Computed values

Calculations on NpPd2Si2 (I4/mmm) with DFT-PBEsol (remark: not the ground state) yield an enthalpy of formation of -0.6 eV per atom.
With rev-vdW-DF2, we obtain for LiNiI4 (P2/m) an enthalpy of formation of -0.7 eV per atom.
With BLYP, we obtain for Ca$_{2}$VO$_{4}$ (Pbam) (AFM stacking of FM (010) layers) (remark: doubtful: it includes the strain energy of another functional's geometry) an energy relative to the ferromagnetically initialized configuration of -0.10 meV per V atom.
In the lab, unstrained PdSe2 (distorted pyrite-type orthorhombic, Pbca) shows a band gap of 0.4 eV. Calculations on 1T-PdSe2 (P-3m1) (+2.4% shear strain between [0001] and [1-100]) with DFT-r2SCAN yield a calculated VBM–CBM gap of 0.0 eV.
Calculations on Cr8Ru (I4/mmm) (-3% biaxial strain in the (001) plane) with MACE-MPA-0 (machine-learned potential) yield an energy difference ΔE with respect to the unstrained lattice of 29.14 meV/atom and an average of the two in-plane principal stresses (tension taken as positive) of -12.77 GPa.
With DFT-r2SCAN, we obtain for FeNi$_{5}$ (Cmmm) (+3% [001] uniaxial strain) a density of states within about 0.2 eV of the Fermi energy of 0.704 states/eV per atom, a spin polarization ratio near the Fermi energy of -59.57 % and a largest local magnetic moment (spin contribution) of 3.100 Bohr magnetons.
Calculations on TaRuCoGa (F$\bar{4}$3m) (under biaxial strain of -1% in the (111) plane) with DFT-PBEsol yield an orbital moment m$_{orb}$ of the most strongly magnetic element of 0.036 Bohr magnetons, an energy difference ΔE with respect to the unstrained lattice of 3.876 meV/atom and an average of the two in-plane principal stresses (tension taken as positive) of -4.288 GPa.
With DFT-r2SCAN, we obtain for Mo3Al2 (P4/mbm) (at 10 GPa) an a of 6.646 Å, a c lattice constant of 3.291 Å, a D$_{calc}$ of 7.810 g/cm^3, an average nearest-neighbor distance of 2.493 Å and an avg. 1NN shell distance (Mo site) of 2.751 Å.
With DFT-r2SCAN, we obtain for U$_{2}$N$_{2}$Te (I4/mmm) (+3.6% [100]/[001] shear strain) a net spin moment of 0.8 μ_B/atom.
With DFT-r2SCAN, we obtain for FLa2NTe (C2/m) (on the lattice of La2NSeF) a calculated direct gap E$_{g}$,dir of 2.073 eV.
With vdW-DF-C09, we obtain for Sc5Rh4Cu (P4/mmm) (+3% shear strain between [100] and [001]) a density of states within about 0.2 eV of the Fermi energy of 0.439 states/eV per atom.
Calculations on Ti$_{2}$Mo$_{2}$N$_{3}$ (I4/mmm) with PET-OMat-S (machine-learned potential) yield a V/N of 11 A^3/atom.
Calculations on Na9NTe3 (Pm-3m) with PBEsol+D3(BJ) (remark: doubtful) yield a harmonic mean of the directional hole effective masses of 1.409 m_e.
In the lab, BN (hexagonal (h-BN), P63/mmc) shows a smallest direct gap of 6.45 eV (film, doped, 300 K, photocurrent excitation spectroscopy). With HSE06@PBE, we obtain for h-boron nitride (-2.4% [1$\bar{1}$00] uniaxial strain) a calculated direct gap E$_{g}$,dir of 4.886 eV.
Calculations on AgNi$_{8}$CuSn$_{2}$ (P3m1) with DFT-HSE06 yield a density of states within about 0.4 eV of the Fermi energy of 0.530 states/eV per atom.
Calculations on C$_{11}$H$_{7}$N (P2$_{1}$) (under biaxial strain of +2.25% in the (001) plane) with r2SCAN+D4 yield a CBM effective mass of 3.41 m_e.
With DFT-r2SCAN, we obtain for LiCoC$_{2}$O$_{6}$ (R$\bar{3}$) a calculated direct gap E$_{g}$,dir of 2.265 eV.
With DFT-HSE06, we obtain for TiAuAl (P63/mmc) (-1.5% biaxial strain in the (10-10) plane) a calculated VBM–CBM gap of 0.0 eV.
When Ga2AlN3 (alloy, P63mc) is measured, the band gap is 4.09 eV (film, photoluminescence peak). Calculations on Ga$_{2}$AlN$_{3}$ (C222$_{1}$) with DD-PBE0 yield a calculated VBM–CBM gap of 4.0 eV.
With DFT-HSE06, we obtain for Mg$_{7}$CuO$_{8}$ (P4/mmm) a V/N of 9 A^3/atom.
With MS0, we obtain for C32H34N2O2Te2 (P-1) a calculated direct gap E$_{g}$,dir of 0.977 eV.
Calculations on Sn$_{5}$C$_{3}$Ge$_{2}$ (P3m1) (+2.25% [1$\bar{1}$00]/[11$\bar{2}$0] shear strain) with DFT-PBEsol (remark: doubtful) yield a density of states within about 0.2 eV of the Fermi energy of 0.176 states/eV per atom and an energy difference ΔE with respect to the unstrained lattice of 1.597 meV/atom.
With DFT (LDA), we obtain for Mg2YSbO6 (R3) (on the lattice of Mg2YBiO6) a CBM effective mass of 0.42 m_e.
Calculations on LiCrS$_{2}$ (C2/m) with HSEsol yield a calculated VBM–CBM gap of 2.0 eV.